First-principles data

formula  symmetry  system  theory  calculated Eg [eV]  experiment
Li3CuCl4  I-42m  -  DFT-HSE06  4.58  -
SrPt3P  I4mm  -  DFT-HSE06  0.00  SrPt3P (P4/nmm): band gap 0 eV (a metal, no gap)
NbMo2Se2Te4  P3m1  -4.5% biaxial strain in the (0001) plane, other dimensions held  HISS+SOC  0.00  -
ordered AlP0.6Sb0.4  I-4m2  -  M06  2.19  -
CdInPSe  R3m  -  DFT-HSE06  1.34  -
HfCd  P4/nmm  -  DFT-HSE06  0.00  -
NbFeSb  F-43m  -  evGW0@r2SCAN  0.22  band gap 0.41 eV (room-temperature FTIR reflectance)
ZnGa2S2Te2  C2  -  DFT-r2SCAN  1.31  -